Computed values

- CuAu-ordered InGaP2: PET-MAD-S 1.6 (machine-learned potential) (remark: without LO-TO splitting) highest zone-center phonon 342 cm⁻¹; vs measured: InGaP2 (alloy, F-43m): highest zone-centre phonon = 372 cm⁻¹ (infrared transmission)
- Li4YSbO6 (C2): GGA-PBE volume 11 Å³ per atom
- orthorhombic B2 N1 Sb1 (Cmm2): r²SCAN+D3(BJ) density of states within about 0.2 eV of the Fermi level 0.226 states/eV per atom, mean Fermi velocity 6.229 10⁵ m/s
- HfGeO4 (Cmmm): GGA-PBE computed band gap 1.5 eV
- GeSi5 (P3m1), at 2 GPa: Tersoff (force field) volume 20 Å³ per atom
- cubic As1 Si1 V6 (Pm-3), -1% uniaxial strain along [001]: PET-OMAD-S (machine-learned potential) volume 13 Å³ per atom
- tetragonal cesium rubidium fluoride (CsRbF2) (P4/mmm): HSE computed band gap 8.1 eV
- WMoS4, sheet, +1.5% biaxial strain in its plane: GGA-PBEsol lowest optical phonon at the zone centre (negative if imaginary) 139.7 cm⁻¹
- monoclinic W3Ag intermetallic (P2/m): GGA-PBE elastic Debye temperature 274.4 K
- trigonal NiAl2 intermetallic (P-3m1): rVV10 volume 14 Å³ per atom
- orthorhombic sodium iron trifluoride (NaFeF3) (Cmcm), spins alternating (110) planes: GGA-PBE density 3.647 g/cm³, mean distance to the nearest neighbour 2.138 Å
- orthorhombic lanthanum tantalate, +3% shear strain between [100] and [010]: r²SCAN (remark: doubtful) hole mass (harmonic mean over directions) 2.630 m_e
- cubic barium lead titanium oxide (BaPbTi2O6) (Fm-3m), at 8 GPa: GGA-PBEsol lattice constant a 7.796 Å, density 7.516 g/cm³, mean distance to the nearest neighbour 2.111 Å, shortest distance from O to its first shell of neighbours 1.949 Å, longest distance from O to its first shell of neighbours 1.949 Å, change in volume -3.869 %
- InGa7P5As3 (Cm): GGA-PBE electron effective mass 0.06 electron masses
- hexagonal silica (SiO2) (P6222), +1.6% biaxial strain in the (10-10) plane, other dimensions held: GGA-PBE (remark: doubtful) hole mass (harmonic mean over directions) 2.788 m_e, energy relative to the unstrained cell 6.371 meV/atom
- trigonal indium gallium aluminum arsenide (In2Ga3AlAs6) (P3m1): GGA-PBEsol lattice constant a 4.106 Å, lattice constant c 20.18 Å, density 5.159 g/cm³, mean distance to the nearest neighbour 2.480 Å, shortest distance from As to its first shell of neighbours 2.444 Å, longest distance from As to its first shell of neighbours 2.628 Å
- orthorhombic iridium(III) selenide (Ir2Se3) (Pbcn), -1.5% biaxial strain in the (001) plane: GGA-PBEsol energy relative to the unstrained cell 7.395 meV/atom, mean in-plane stress, positive in tension -4.378 GPa
- tetragonal iridium zinc boride (Ir2ZnB2) (I4/mmm), -2.4% biaxial strain in the (001) plane: WC volume 11 Å³ per atom; vs measured: unstrained Ir2ZnB2 (I4/mmm): volume = 11.08 Å³/atom (diffraction)
- CdMn5Se6 (C2/m): GGA-PBE (remark: not the ground state) density of states within about 0.4 eV of the Fermi level 0.528 states/eV per atom, spin polarisation near the Fermi level 3.86 %, largest spin moment on one atom 4.065 μB
- zirconium carbosulfide MAX phase: GGA-PBEsol lattice constant a 3.382 Å, lattice constant c 12.09 Å, density 6.281 g/cm³, mean distance to the nearest neighbour 2.392 Å; vs measured: a = 3.411, c = 12.147 Å (211 MAX phase, hexagonal, ceramic, XRD Rietveld refinement), density = 6.2 g/cm³ (theoretical density from lattice parameters)
- trigonal magnesium zinc oxide (MgZn2O3) (P3m1), -2% uniaxial strain along [1-100]: HSE06@PBE computed band gap 3.0 eV; vs measured: MgZn2O3 (alloy, P63mc): band gap = 3.99 eV (film, optical transmission)
- tetragonal barium lead tin fluoride (Ba2PbSnF8) (P4mm): HSE06@PBE computed band gap 4.4 eV
- BaCaZr2O6 (Amm2): GGA-PBEsol density 5.285 g/cm³, mean distance to the nearest neighbour 2.144 Å, lattice constant a 8.256 Å, lattice constant b 5.833 Å, lattice constant c 5.949 Å, mean distance from the Ca site to its first shell of neighbours 2.277 Å
- TaNbFe4In2 (R-3m): MACE-MPA-0 (machine-learned potential) shear modulus (Hill average) 77.01 GPa, Young's modulus (Hill average) 200.3 GPa, elastic constant C11 284.2 GPa, elastic constant C12 117.4 GPa, elastic constant C13 101.0 GPa, elastic constant C33 299.0 GPa
- tetragonal O8 Si1 Ti1 Zr2 (I-4): PBE+U electron effective mass 2.83 electron masses
- cubic potassium iodide (KI) (Pm-3m), +2.4% biaxial strain in the (110) plane: PET-OMAD-S+D3(BJ) (machine-learned potential) volume 36 Å³ per atom; vs measured: unstrained KI (Fm-3m): volume = 44.09 Å³/atom (diffraction)
- Ti3NbN4 (I4/mmm), +1% biaxial strain in the (110) plane: GGA-PBEsol computed band gap 0.0 eV
- Al2PAs (P-4m2), -1% uniaxial strain along [110]: r²SCAN+rVV10 energy relative to the unstrained cell 0.529 meV/atom, uniaxial stress, positive in tension -0.839 GPa
- trigonal cesium tantalum niobium oxide (Cs3Ta2NbO9) (P-3m1): LDA (remark: doubtful: it includes the strain energy of another functional's geometry) formation energy -2.7 eV per atom
- AuCu3-type YSn3: GGA-PBE (remark: without LO-TO splitting) highest zone-center phonon 142 cm⁻¹
- Mo4GaSe8 (F-43m): GGA-PBE (remark: doubtful) density of states within about 0.4 eV of the Fermi level 0.375 states/eV per atom, spin polarisation near the Fermi level -25.04 %
- B6AlSb7 (R3): SevenNet-l3i5 (machine-learned potential) bulk modulus 75 GPa